| crystal | space group | case | method | remark | result | measured |
|---|---|---|---|---|---|---|
| rhombohedral Sb2TeS2 | R3m | - | r2SCAN with spin–orbit coupling | The undoped crystal's own electrons and holes change the coefficient by 10 μV/K or more up to 10¹⁸ per cm³ at 600 K and up to 10¹⁹ at 900 K, and the second set's often at heavier doping and lower temperature too. Those values hang on the gap, and on giving electrons and holes the same relaxation time. r2SCAN usually makes a gap too narrow. HSE06 gives these bands a gap of 0.70 eV | undoped conductivity over relaxation time (300 K) 0.00016 ×10¹⁸ per Ω m s; undoped conductivity over relaxation time (600 K) 0.058 ×10¹⁸ per Ω m s; undoped conductivity over relaxation time (900 K) 0.55 ×10¹⁸ per Ω m s | - |
| LTT Pr2NiO4 | - | - | r2SCAN+U | - | mean on site force constant (Pr) 200 N/m; mean on site force constant (Ni) 278 N/m; mean on site force constant (O) 153 N/m | - |
| hexagonal BaMn(CO3)F2 | P63/m | - | r2SCAN+U | - | nearest neighbours (C–O) 1.28 Å; nearest neighbours (Mn–F) 2.05 Å; nearest neighbours (Ba–F) 2.87 Å | - |
| rhombohedral Ba3LaYS6 | R-3c | 600 K | r2SCAN+rVV10 | - | median free path (heat carriers) 13 nm; median speed (heat carriers) 2.4 km/s; median lifetime (heat carriers) 5.0 ps | - |
| orthorhombic Rb3Fe2S4 | Pnma | - | r2SCAN+rVV10 | - | rms displacement along one axis at 298 K (Rb) 0.144 Å; rms displacement along one axis at 298 K (Fe) 0.111 Å; rms displacement along one axis at 298 K (S) 0.124 Å | - |
| tetragonal Ti2Pt2InBi | I-42d | electron transport | r2SCAN with spin–orbit coupling | The undoped crystal's own electrons and holes change the coefficient by 10 μV/K or more up to 10¹⁸ per cm³ at 600 K and up to 10²⁰ at 900 K, and the second set's often at heavier doping and lower temperature too. Those values, of which some even have their sign reversed, hang on the gap, and on giving electrons and holes the same relaxation time | Seebeck coefficient at 600 K (doping 1e+18 per cm³) -598 μV/K; Seebeck coefficient at 600 K (doping 1e+19 per cm³) -581 μV/K; Seebeck coefficient at 600 K (doping 1e+20 per cm³) -385 μV/K; Seebeck coefficient at 600 K (doping 1e+21 per cm³) -193 μV/K | - |
| trigonal WMo2S6 | P3m1 | - | r2SCAN and r2SCAN+rVV10 | signs depend on the cell's orientation | ions' part of the Pockels coefficient (r22) 0.01 pm/V; ions' part of the Pockels coefficient (r51) 0.00 pm/V; ions' part of the Pockels coefficient (r13) 0.00 pm/V; ions' part of the Pockels coefficient (r33) 0.01 pm/V | - |
| orthorhombic Ba2Sc2O5 | Pbam | - | r²SCAN | - | rms displacement at 298 K (O, a) 0.095 Å; rms displacement at 298 K (O, b) 0.096 Å; rms displacement at 298 K (O, c) 0.089 Å | - |
| stannite Cu2CoSnSe4 | - | - | r²SCAN | - | rms displacement along one axis at 298 K (Cu) 0.128 Å; rms displacement along one axis at 298 K (Co) 0.103 Å; rms displacement along one axis at 298 K (Sn) 0.099 Å; rms displacement along one axis at 298 K (Se) 0.100 Å | - |
| tetragonal LaPtGe | I41md | - | r²SCAN | - | plasma energy 3.0 eV; root mean square Fermi speed 0.37 ×10⁶ m/s; states of both spins at Fermi level 0.59 per eV per atom; electron phonon coupling lambda 0.95; transport electron phonon coupling 1.02; phonon energy below which half of the transport coupling lies 8.8 meV | electron–phonon coupling constant 0.67 (tetragonal LaPtSi-type, ordered ternary variant of alpha-ThSi2, by McMillan's formula, specific heat and Tc) |
| CuCoGaO4 | Imma | - | r2SCAN+U | - | rms displacement at 298 K (Ga, a) 0.067 Å; rms displacement at 298 K (Ga, b) 0.059 Å; rms displacement at 298 K (Ga, c) 0.063 Å; rms displacement at 298 K (O, a) 0.070 Å; rms displacement at 298 K (O, b) 0.069 Å; rms displacement at 298 K (O, c) 0.069 Å | - |
| MgAuO2 | Cmmm | - | HSE06 with spin–orbit coupling | - | undoped carriers of each sign (300 K) 4.7e+16 per cm³; undoped carriers of each sign (600 K) 4.7e+18 per cm³; undoped carriers of each sign (900 K) 2.7e+19 per cm³ | - |